Compound  Symmetry  System  Functional  Remark  Result  measured
cubic scandium dodecaboride(001) slab  -  3.7 Å film  DFT-PBEsol  -  density of states N(E) averaged over approximately EF ± 0.2 eV 0.394 states/eV per atom  -
LiAsSe2  Cc  (010) surface, 10.8 Å film  DFT-PBEsol  -  average nearest-neighbor distance 2.454 Å; separation of the film's two opposite outermost atomic planes 8.348 Å; shortest interatomic distance 2.328 Å  -
zinc germanium phosphide (ZnGeP₂)  No. 115  -  r2SCANh  -  calculated largest Eg near the Fermi energy 0.976 eV; calculated E_gap (HOMO-LUMO) 0.976 eV  ZnGeP2 (I-42d): band gap = 2.0 eV (single crystal, absorption edge and electroreflectance)
CHf₂N₂Zr(101̄0) slab  No. 164  11.2 Å film  DFT-PBE  doubtful: it includes the strain energy of another functional's geometry  surface energy per unit area 2.82 J/m^2  -